We ran PBE on CuGeO₂ in #129 (2.5 GPa) and found that its calculated electronic band gap is 0.0 eV. When HfGe₃O₈ in #65 is calculated with PBE, the calculated electronic band gap is 1.6 eV. When HfZrH4 in Fd-3m is calculated with LDA, the calculated electronic band gap is 0.0 eV. When ZrGeO₄ in #119 is calculated with MS2, the calculated electronic band gap is 3.3 eV. We ran GFN1-xTB (tight binding) on ordered Ge₀.₇₅Si₀.₂₅ in #160 (+2.4% biaxial (11-20) strain at constant perpendicular cell length) and found that its calculated electronic band gap is 0.2 eV. We ran HSE06@PBE on wurtzite InP (uniaxial [0001] strain of -1%) and found that its calculated electronic band gap is 1.4 eV. Experimentally, InP (P63mc) has a band gap of 1.42 eV (nanostructure, 300 K, photoluminescence). We ran WC on 3R-CaSi₂ in #166 and found that its calculated electronic band gap is 0.0 eV. Experiment gives it a band gap of 0 eV (3-layer polytype, metallic, no gap). When ordered InP₀.₅As₀.₅ in #115 (+1% (001) biaxial strain) is calculated with HSE06, the calculated electronic band gap is 0.6 eV. When natrotantite (Ta₄Na₂O₁₁) is calculated with HSE06, the calculated electronic band gap is 5.0 eV. Experimentally, Ta4Na2O11 (R-3c) has a band gap of 4.3 eV (powder). We ran PBEsol on potassium sodium selenide (K₅NaSe₃) in #189 (using the K₅AgSe₃ cell parameters) and found that its calculated electronic band gap is 1.2 eV. We ran PBE+D3(BJ) on Ge₃As₄ in #176 and found that its calculated electronic band gap is 0.0 eV. We ran PBE on the Sc-Nb-Ni compound ScNbNi₂ in #6 (uniaxial [001] strain of -3%) and found that its calculated electronic band gap is 0.0 eV.